First-principles data

Formula & Symmetry & Case & Method & Volume [Å^3/atom] & lab value \\
\hline
Cu2Co3In3 & P-62m & - & PET-OMat-S (machine-learned potential) & 16 & - \\
D024 TiPt3 & P63/mmc & -2% biaxial strain in the (0001) plane & PET-OMAD-S (machine-learned potential) & 14 & unstrained TiPt3 (P-3m1): volume 14.61 Å³/atom (diffraction) \\
RuAsSe & P2₁, monoclinic & - & PET-OMat-S (machine-learned potential) & 18 & - \\
MgNi2O3 & Immm & - & MACE-MPA-0 (machine-learned potential) & 10 & - \\